Sr5Cd12SnAs12 (#162)
functional: r2SCAN+rVV10
binding energy of a hydrogen-like donor: 2.6 meV
orbital radius of a hydrogen-like donor: 56.4 Å
static permittivity that screens a point charge: 43.6

InAlSb2 (#115)
functional: r2SCANh
formation energy: -0.3 eV per atom

CaHf2GeO7 (#63)
functional: HSEsol
volume: 11 Å³ per atom

Ni9ZnGa2 (#123)
functional: r2SCAN meta-GGA
bulk modulus: 200 GPa

La4As2Se3 (#71)
functional: HSE06 hybrid DFT
calculated band gap: 1.1 eV

Ir4SnSb3 (100) surface (#25)
functional: r2SCAN meta-GGA
surface energy: 1.3 J/m²

pyrochlore Gd2Zr2O7
functional: a learned potential, on slabs that it relaxed and DFT didn't
mean surface energy of the equilibrium shape, from slabs that a learned potential relaxed and DFT didn't: 1.44 J/m²
share of the equilibrium shape on its main form of face, from slabs that a learned potential relaxed and DFT didn't: 95 %
flatness of the equilibrium shape, from slabs that a learned potential relaxed and DFT didn't: 1
elongation of the equilibrium shape, from slabs that a learned potential relaxed and DFT didn't: 1
sphericity of the equilibrium shape, from slabs that a learned potential relaxed and DFT didn't: 0.94

Ni3In2Sb (#187)
functional: r2SCAN meta-GGA
shear modulus: 55 GPa
Young's modulus: 144 GPa

In7Ga8SbP16 (#121)
functional: r2SCANh
calculated band gap: 0.6 eV

BiInO2F2 (Pbcm)
functional: r2SCAN+rVV10
density: 8.05 g/cm³
cohesive energy: 4.28 eV/atom

TlInTeO6 (#65)
functional: HSE06 hybrid DFT
calculated band gap: 1.3 eV

Ca2NiF6 (#147)
functional: r2SCAN+U+rVV10
calculated least direct gap: 5.36 eV

NaAlGe (#166)
functional: HSE06 hybrid DFT
calculated band gap: 0.2 eV

KTlLa4O4Te3 (#12)
functional: r2SCAN meta-GGA
density: 6.29 g/cm³
energy above competing phases: 31 meV/atom
cohesive energy: 5.53 eV/atom

SrCaO2 (10-14) surface (#166)
functional: r2SCAN meta-GGA
ionization energy: 3.9 eV

VO(OH) (I4/m)
functional: GGA-PBEsol
volume: 10 Å³ per atom

Mn3SnBi (#166)
functional: r2SCAN meta-GGA
formation energy: 0.0 eV per atom

NaLi3CdGe2TeSe6 (#9)
functional: HSE06 hybrid DFT
calculated band gap: 2.7 eV

Bi3Ni2CoO8 (#26)
functional: HSE06 hybrid DFT
magnetic moment: 0.0 μB per atom

Li2MoO4 (#122)
functional: r2SCAN meta-GGA
formation energy: -2.3 eV per atom
experiment: Li2MoO4 (R-3): formation enthalpy -1520 kJ/mol (298.15 K, National Bureau of Standards evaluation of thermochemical measurements)

BaMg2Pd (Cmcm), (010) surface
functional: r2SCAN meta-GGA
surface energy: 0.6 J/m²

CdGa2Se4 (#146)
functional: HSE06 hybrid DFT
calculated least direct gap: 2.34 eV
calculated band gap with spin-orbit coupling: 2.26 eV
experiment: CdGa2Se4 (I-4): smallest direct gap 2.43 eV (optical absorption); CdGa2Se4 (defect chalcopyrite, I-4): band gap 2.43 eV (298 K)

BeGeAs2 (#122)
functional: the study of doping limits (r2SCAN, against HSE06's band edges)
n-type doping limit below the conduction-band bottom: 0.14 eV
p-type doping limit above the valence-band top: -0.46 eV
lower doping limit: -0.46 eV

LiIrIn2 (331) surface (#225)
functional: r2SCAN+rVV10
surface energy: 1.2 J/m²

In2Se (02-21) surface (#164)
functional: r2SCAN+rVV10
work function: 3.8 eV

MgMnO2 (#141)
functional: r2SCAN+U
formation energy: -2.5 eV per atom

Ni6PdSi (112) surface (#123), slab: large
functional: r2SCAN meta-GGA
adsorption energy of H2O by r2SCAN: -0.54 eV
adsorption energy of NH3 by r2SCAN: -0.97 eV
adsorption energy of H2O less that of NH3 by r2SCAN: 0.43 eV

Li4NiSn4O12 (Pc)
functional: r2SCAN meta-GGA
volume: 11 Å³ per atom

NaLiGa4 (#71)
functional: r2SCAN+rVV10
shear modulus: 29 GPa
Young's modulus: 72 GPa

Pb4Sn11MoTe16 (#139)
functional: r2SCAN+rVV10
remark: the magnetic order is undecided
largest atomic moment: 2.85 μB
magnetisation: 0.04 T
size of the spin polarisation at Fermi level: 89 %

W3TeS5 (#189)
functional: r2SCAN meta-GGA
electronic permittivity by r2SCAN: 11.23

half-Heusler TaIrGe
functional: r2SCAN meta-GGA
bulk modulus: 216 GPa